Within r²SCANh, BiCdO3 (space group R3) is found to have an atomic volume of 14.3 Å3/atom.
Within r²SCAN, ZnGaAl (space group P3m1) is found to have an atomic volume of 15.9 Å3/atom.
Within HSE, pyrochlore Sn2Bi2O7 is found to have an atomic volume of 13.5 Å3/atom.
NiCo7Fe8 (space group R3m, No. 160) was studied in r²SCAN, where its atomic volume equals 11.4 Å3/atom.
Within r²SCAN, RhRu2LaB2 (space group Cmmm, No. 65) is found to have an atomic volume of 13.6 Å3/atom.
BiSn2Rh3 (space group P6/mmm, No. 191) was studied in r²SCAN, where its atomic volume equals 19.9 Å3/atom.
In experiments on TiCaSiO5 (C2/c), the volume is 12.44 Å³/atom (diffraction). titanite (TiCaSiO5) (space group C2/c, No. 15) was studied in PBE0, where its atomic volume equals 11.5 Å3/atom.
Within rev-vdW-DF2, InGe2Te4 (space group R-3m, No. 166) is found to have an atomic volume of 29.1 Å3/atom.
Within r²SCAN, Ta16TiZr3N24 (space group P312, No. 149) is found to have an atomic volume of 11.2 Å3/atom.
Mo3N4 (space group Pnnm) was studied in GGA-PBEsol, where its atomic volume equals 10.6 Å3/atom.
Zn2Ca (space group P6_3/mmc, No. 194) was studied in r²SCAN, where its atomic volume equals 19.4 Å3/atom.
Within HSE, ZnSn2O5 (space group Cmcm) is found to have an atomic volume of 13.0 Å3/atom.
Within HSE, InZn2SbO6 (space group R3, No. 146) is found to have an atomic volume of 11.4 Å3/atom.
CdZnSiTe4 (space group I-4) was studied in r²SCAN, where its atomic volume equals 32.7 Å3/atom.
Within r²SCAN, Zr2Sc6N7 (space group Fm-3m, No. 225) is found to have an atomic volume of 12.4 Å3/atom.
Ti4C3N (space group R-3m, No. 166) was studied in r²SCAN, where its atomic volume equals 10.0 Å3/atom.